[DFT-PBEsol] TiFeCoSi (F-43m, no. 216): a-axis length = 5.654 Å, mass density = 7.010 g/cc, mean nearest-neighbour distance = 2.448 Å
[hybrid DFT (HSE06)] CsSbCl6 (R-3m): a-axis length = 7.094 Å, c-axis length = 19.21 Å, mass density = 2.780 g/cc, mean nearest-neighbour distance = 2.579 Å
[HSE06+D3] Freon 13 (Cmc21, no. 36), at 4 GPa: a-axis length = 6.603 Å, lattice parameter b = 9.003 Å, c-axis length = 4.395 Å, mass density = 2.656 g/cc, mean nearest-neighbour distance = 1.409 Å, shortest F–neighbor distance in the first coordination shell = 1.331 Å
[DFT (r2SCAN)] Ni3AuCu2Sn2 (Amm2), +2% uniaxial strain along [001]: a-axis length = 4.262 Å, lattice parameter b = 5.590 Å, c-axis length = 9.554 Å, mass density = 10.76 g/cc, mean nearest-neighbour distance = 2.590 Å, shortest Cu–neighbor distance in the first coordination shell = 2.501 Å
[DFT (r2SCAN)] MgLa2 (I4/mmm, no. 139), at 3 GPa: a-axis length = 3.921 Å, c-axis length = 11.85 Å, mass density = 5.509 g/cc, mean nearest-neighbour distance = 3.340 Å, shortest Mg–neighbor distance in the first coordination shell = 3.340 Å, distance from Mg to its farthest first-shell neighbor = 3.340 Å
[DFT (r2SCAN)] Sn2TiO4 (P42/mbc, no. 135), -3% uniaxial strain along [110]: a-axis length = 8.445 Å, c-axis length = 5.965 Å, mass density = 5.458 g/cc, mean nearest-neighbour distance = 2.009 Å, shortest Ti–neighbor distance in the first coordination shell = 1.948 Å, distance from Ti to its farthest first-shell neighbor = 1.994 Å; vs observed: unstrained Sn2TiO4 (P42/mbc): a = 8.492, c = 5.923 Å (X-ray diffraction)
[HSE06+D3] carbonyl sulphide (R3m, no. 160): a-axis length = 6.358 Å, c-axis length = 5.883 Å, mass density = 1.453 g/cc, mean nearest-neighbour distance = 1.290 Å, shortest S–neighbor distance in the first coordination shell = 1.547 Å, distance from S to its farthest first-shell neighbor = 1.547 Å; vs observed: a = 6.21, c = 5.87 Å (F0_2, below 135 K)
[r2SCAN+rVV10] InGeTe3 (P-31m), -0.5% biaxial strain in the (0001) plane: a-axis length = 7.116 Å, c-axis length = 7.251 Å, mass density = 5.956 g/cc, mean nearest-neighbour distance = 2.628 Å, shortest Te–neighbor distance in the first coordination shell = 2.574 Å, distance from Te to its farthest first-shell neighbor = 2.574 Å
[DFT (r2SCAN)] D8m pentatungsten trisilicide, +1.6% biaxial strain in the (110) plane: a-axis length = 9.647 Å, c-axis length = 5.014 Å, mass density = 14.29 g/cc, mean nearest-neighbour distance = 2.528 Å, shortest W–neighbor distance in the first coordination shell = 2.505 Å, distance from W to its farthest first-shell neighbor = 3.260 Å; vs observed: unstrained W5Si3 (W5Si3 type, I4/mcm): a = 9.61, c = 4.96 Å; unstrained W5Si3 (I4/mcm): density = 14.4 g/cm³ (298 K)
[DFT (r2SCAN)] Sc3TiSn2N2 (P3m1): a-axis length = 3.246 Å, c-axis length = 14.22 Å, mass density = 5.733 g/cc, mean nearest-neighbour distance = 2.401 Å, shortest N–neighbor distance in the first coordination shell = 2.156 Å, distance from N to its farthest first-shell neighbor = 2.225 Å
[DFT-PBEsol] MnCo2Ga3 (P4/mmm, no. 123), at 12 GPa: a-axis length = 2.736 Å, c-axis length = 8.979 Å, mass density = 9.439 g/cc, mean nearest-neighbour distance = 2.430 Å, shortest Ga–neighbor distance in the first coordination shell = 2.412 Å, distance from Ga to its farthest first-shell neighbor = 2.892 Å
[r2SCAN+D3(BJ)] TaS2H (R3m): a-axis length = 3.322 Å, c-axis length = 18.86 Å, mass density = 6.801 g/cc, mean nearest-neighbour distance = 2.215 Å